DFT results

According to an estimate of Ce³⁺'s light (r²SCAN+U ΔSCF and a learned potential's force constants), Lu3YO6 [R-3] (site: Y2) has an estimated Stokes shift of Ce³⁺ of 0.49 eV and an estimated width of each of Ce³⁺'s two emission bands at 300 K of 304 meV.
At the the study of doping limits (r²SCAN, against HSE06's band edges) level, GaNb3O9 [Pmc2_1] shows a n-type doping limit below the conduction-band bottom of 0.26 eV.